Computed values

BiSbTe3 in R3m, #160, Pb substitutional on Bi, Pb doping level: 25% / r2SCAN+D3(BJ) / calculated maximum gap around the Fermi energy 0.414 eV / calculated energy gap between occupied and unoccupied states 0.000 eV
ErNiAl in P-62m, (10-10) surface, 6.0 Å film / GGA-PBEsol / calculated energy gap 0.00 eV
Zr3GaC in Cmcm, #63 / HISS / calculated energy gap 0.00 eV
ZrVSe4 in P2/m, #10, two-dimensional crystal, 2-layer / LDA / density of states within about 0.2 eV of the Fermi energy 0.614 states/eV per atom / spin polarization around the Fermi energy 74.72 % / maximum atom-resolved spin moment 1.090 μ_B
Ta3TeI7 in P63mc, #186 / rVV10 / effective mass of electrons 0.88 m_e
MgCdZnSe3 in P3m1, #156, neutral Mg-site vacancy (site 2 of 2), 48-atom cell, μi = μi(pure element) / GAM (remark: doubtful: it includes the strain energy of another functional's geometry) / formation energy 3.49 eV
Zr2InC in R-3m, #166, Ag substitutional on In, sublattice concentration 1/7 / MS1 / density of states within about 0.4 eV of the Fermi energy 0.391 states/eV per atom
NiAgPd2In in Cm / r²SCAN / calculated energy gap 0.00 eV
TaNb2Al in P4/mmm, #123 / r²SCAN / E_form -0.20 eV/atom
SrMgZn2(11-20) surface in R-3m, #166, 9.2 Å thin film / LDA / density of states within about 0.2 eV of the Fermi energy 0.596 states/eV per atom
MgLaPd2Al in P4/nmm, #129 / r²SCAN / volume 20.7 Å³/atom
TiAu4(101) surface in I4/m, #87, 10.1 Å thin film / GGA-PBEsol / surface energy 1.74 J m-2
SrB2MnO6 in R-3, #148, neutral interstitial Mn, supercell of 40 atoms / r²SCAN / total spin moment ms of the cell 19 μ_B / maximum atom-resolved spin moment 4.147 μ_B
μ-Nb7Fe6(10-11) surface, 12.6 Å thin film / GGA-PBEsol / workfunction 4.21 eV
KRhF6 in R-3, (11-20) surface, 7.5 Å film / HSE / maximum atom-resolved spin moment 1.170 μ_B
Al2Si2O7 in P21/c, (010) surface, 14.0 Å film / HSE / calculated lowest direct bandgap 6.104 eV
Sc2IrPt(110) surface in P4/mmm, #123, 9.1 Å thin film / GGA-PBEsol (remark: doubtful) / density of states within about 0.2 eV of the Fermi energy 0.613 states/eV per atom
MoSTe, Sb substituting for Mo (8-fold site) in a sheet, 1 in 12 / r2SCAN+rVV10 / VBM depth below vacuum 5.09 eV
Cu4Rh2Ti5Al in I4mm, #107 / r²SCAN / E_form -0.40 eV/atom
MnIr2Al3 in P4/mmm, #123, Ge substitutional on Al (8-fold site), sublattice concentration 1/12 / r²SCAN / density of states within about 0.4 eV of the Fermi energy 0.270 states/eV per atom / spin polarization around the Fermi energy -24.15 % / total spin moment ms of the cell 10.99 μ_B / maximum atom-resolved spin moment 3.035 μ_B
NbMo3S4Se4 in Cm, #8, two-dimensional crystal, 2-layer / rVV10 / workfunction 5.71 eV
SnHg3Se4 in I-42m, #121, Cu substitutional on Sn, sublattice concentration 1/4 / r2SCAN+SOC (remark: doubtful: it includes the strain energy of another functional's geometry) / ΔE_sub -0.64 eV
Cd2SnS4 in I-4, #82 / r²SCAN / effective mass of electrons 0.22 m_e
CoOsF6(11-20) surface in R-3, #148, 13.0 Å thin film / r²SCAN / electron affinity χ 6.26 eV
BaBrI in P-62m, #189 / HSE / calculated energy gap 4.44 eV; vs expt.: BaBrI (Pnma): band gap 5.58 eV (measured exciton peak)
SrRhNiGa2 in I-4m2, Cu substituting for Rh, 1 in 5 / r²SCAN / ΔE_sub 1.39 eV
Nb2Ru6B in Fm-3m, #225 / HSE / density of states within about 0.4 eV of the Fermi energy 0.368 states/eV per atom
La6RhCo2 in P-31m, (11-20) surface, 7.0 Å film / r²SCAN / mean NN distance 2.537 Å / z_max − z_min of the slab's atomic positions 5.301 Å / min. internuclear distance 2.268 Å
BaCaZn4O6 in C2/m, #12 / r²SCAN / E_form -2.04 eV/atom
B-Ta2O5 in C2/c, (001) surface, 13.4 Å film / SG4 / electron affinity χ 5.57 eV; vs expt.: Ta2O5 (phase not stated): electron affinity 3.3 eV
aluminum (Al) in I4/mmm, #139, Ru on a lattice site, Ru doping level: 3.12% / r2SCAN+SOC / density of states within about 0.4 eV of the Fermi energy 0.354 states/eV per atom
strontium hydride fluoride (SrHF) in P4/nmm, #129, (100) facet, 14.3 Å thin film / MS0 / VBM depth below vacuum 4.24 eV